DFT results

BeCdSe2 (beryllium cadmium selenide) in No. 8, external pressure of 1 GPa by DFT (r2SCAN) => minimum optical phonon frequency ω_min at the Γ point (imaginary modes negative) 38.31 cm^-1, average high-frequency dielectric constant 6.159, directionally averaged long-wavelength refractive index 2.482
Ti2CoAl in F-43m by DFT (PBEsol) => atomic volume 13.9 Å³ per atom
CdHg2Zn2O5 (cadmium mercury zinc oxide) in No. 160 by DFT (LDA) => calculated band gap 0.00 eV
BaAu2PbTe4 (barium gold lead telluride) in No. 23 by hybrid DFT (HSE06) => formation enthalpy -0.58 eV/atom
chalcopyrite AgGaTe2, uniaxially strained by -0.75% along [110] by hybrid DFT (HSE06) => atomic volume 30.8 Å³ per atom; vs expt.: unstrained AgGaTe2 (I-42d): volume = 29.51 Å³/atom (diffraction)
Ba1 F6 Si1 in No. 166, +3% [0001] uniaxial strain, lateral dimensions fixed by hybrid DFT (HSE06) => calculated band gap 9.78 eV
Al1 In1 S1 Se2 in No. 9 by PET-OMAD-S (machine-learned potential) => isotropic shear modulus μ (Hill approximation) 16.27 GPa, E_VRH 39.82 GPa, highest Γ-point phonon frequency of the simulation cell 480.4 cm^-1, formation energy referenced to the Cc phases of Al2SSe2 and In2SSe2 4.432 meV per atom, VRH Poisson's ratio 0.223, longitudinal sound speed in the polycrystalline material 3.274 km s⁻¹
Ge1 S1 Se1 in No. 164 by optB88-vdW => atomic volume 22.1 Å³ per atom
Mg2AgInS4 (magnesium silver indium sulfide) in No. 8 by DFT (r2SCAN) => electron band mass 0.23 m0
Ta-Cd-Ag compound TaCdAg in No. 129 by DFT (r2SCAN) => atomic volume 18.3 Å³ per atom
Zn2MnI6 (zinc manganese iodide) in No. 162 by hybrid DFT (HSE06) => calculated band gap 2.77 eV
B1 N3 Zr4 in No. 221 by optB88-vdW (remark: doubtful: it includes the strain energy of another functional's geometry) => formation enthalpy -1.87 eV/atom
L10 VIr by SCAN => formation enthalpy -0.70 eV/atom
ordered Cd0.75Hg0.25Te in No. 160, external pressure of 0.5 GPa by DFT (PBEsol) (remark: without LO-TO splitting) => highest phonon wavenumber at q = 0 (without LO–TO splitting) 157 cm^-1
Hg1 S2 Te1 Zn2 in No. 156 by DFT (r2SCAN) => formation enthalpy -0.54 eV/atom
Bi1 Ge1 O5 Sb1 in No. 8, uniaxially strained by +1.6% along [001] by DFT (r2SCAN) (remark: without LO-TO splitting) => highest phonon wavenumber at q = 0 (without LO–TO splitting) 896 cm^-1